DFT results

[DFT-r2SCAN] LaPrZn₆Si₄ (space group P6/mmm, no. 191), under biaxial strain of -2.4% in the (0001) plane: density of states within about 0.4 eV of the Fermi energy = 0.559 states/eV per atom, spin polarization near the Fermi level = 27.50 %, max. atomic spin moment ms = 2.264 μB
[LDA (VWN)] B2 WMo (space group Pm-3m): density of states within about 0.2 eV of the Fermi energy = 0.529 states/eV per atom
[optB88-vdW] AsTaF₈ (space group Cmmm, no. 65), pressure: 1 GPa: computed bandgap energy = 2.8 eV
[DFT (LDA)] BaGeCl₄ (space group P4/nmm, no. 129): me* = 0.48 m₀
[PBE+D3(BJ)] NbSeTe (space group P-6m2, no. 187), ordered P-6m2 structure with 35% unlike-atom pairs: unit cell dimension a = 3.496 Å, c-axis length = 26.21 Å, theoretical density = 7.171 g/cc, mean NN distance = 2.673 Å
[DFT-PBE] Ta₂WPtSi₄ (space group Pm, no. 6), [010] axis strained by +1.5%, remaining dimensions unchanged: density of states within about 0.2 eV of the Fermi energy = 0.594 states/eV per atom, elastic strain energy = 2.400 meV atom⁻¹, uniaxial stress (tension positive) = 3.333 GPa
[DFT-PBEsol] V₂CN (space group P4/mmm, no. 123), under biaxial strain of -1.6% in the (110) plane: density of states within about 0.2 eV of the Fermi energy = 0.638 states/eV per atom, Fermi velocity averaged over the Fermi surface = 4.667 10⁵ m/s
[DFT-PBEsol] GeWO₅ (space group Pmc2₁, no. 26), constrained to the SnWO₅ lattice: computed smallest direct gap = 0.316 eV
[rev-vdW-DF2] BC8 C: longitudinal sound speed in the polycrystalline material = 17.34 km/s, transverse sound velocity vt of the polycrystalline aggregate = 12.01 km/s, Debye temperature (elastic) = 2184 K; vs observed: C (Fd-3m): transverse speed of sound = 12.35 km/s (295 K, Voigt-Reuss-Hill average of measured elastic constants); C (diamond, Fd-3m): longitudinal speed of sound = 18.1 km/s (298 K), Debye temperature = 2230 K
[DFT-PBE] YGaN2 (space group P4/mmm): stiffness matrix element C44 = 100.8 GPa
[PET-OMat-S (machine-learned potential)] ZrS2 (space group Fm-3m): cell volume per atom = 20 Å³/atom
[rev-vdW-DF2] beta-SnSe, under biaxial strain of -1% in the (010) plane: cell volume per atom = 26 Å³/atom; vs observed: unstrained SnSe (Fm-3m): volume = 27.27 Å³/atom (diffraction)
[DFT-PBE] Sr₂TiSnO₆ (space group P4/m, no. 83), under biaxial strain of -0.75% in the (110) plane: c-axis length = 4.044 Å, theoretical density = 5.643 g/cc, mean NN distance = 2.116 Å, shortest bond length from Ti to its first coordination sphere = 1.953 Å, longest Ti–neighbour distance in the first coordination sphere = 2.022 Å, (110) out-of-plane strain = 0.492 %
[DFT-PBEsol] ThNi₂Ge₂ (space group I4/mmm, no. 139), under biaxial strain of +0.75% in the (001) plane: lowest zone-centre optic mode frequency (negative when imaginary) = 23.83 cm-1
[DFT-PBEsol] Pb₃HfNb₂O₉ (space group Cmmm, no. 65): cell volume per atom = 13 Å³/atom
[DFT-PBEsol] AgCrS₂ (space group R3m, no. 160), magnetic ordering: ferromagnetic: net spin moment = 0.8 μB per atom